Crystal & Space group & Functional & Volume [Å^3/atom] & lab value \\
\hline
realgar (AsS) & P21/c & r²SCAN+D3(BJ) & 24.9 & volume 24.91 Å³/atom (293 K, diffraction) \\